Crystal  Space group  Case  Functional  Remark  Result  expt.
L21 Co2TiGa  -  -  r2SCAN0  -  lattice parameter along the a axis 5.891 Å  a = 5.848 Å (L2_1)
FeSiO3  Pbca  -  PBE0  -  spin moment per Fe atom 3.49 μ_B  -
trigonal Li2ZrF6  -  -  r2SCAN+rVV10  without LO-TO splitting  ω_max(Γ) 584 cm^-1  -
MnPS3  C2/m  -  revTPSS  it relaxed far from the starting structure  volume per atom 25.5 A^3/atom  -
chalcopyrite AgGaS2  I-42d  on the r2SCAN structure  r2SCAN with independent particles and HSE06's gap, at 589 nm  -  RI 2.60; linear birefringence 0.0325  refractive index 2.4 (chalcopyrite, mid-infrared), size of the birefringence 0.054 (ne < no)
rhombohedral Sb2Te3  R-3m  -  PBE+D3  -  lattice parameter along the a axis 4.273 Å; c-axis length 29.932 Å  a = 4.25 Å
PbBiO2Cl  Cmcm  -  revPBE+D3  -  volume per atom 19.5 A^3/atom  volume 19.49 Å³/atom (diffraction)
skutterudite CoAs3  Im-3  -  PBE+U  -  C33 238 GPa; C44 76.3 GPa; C66 76.3 GPa  -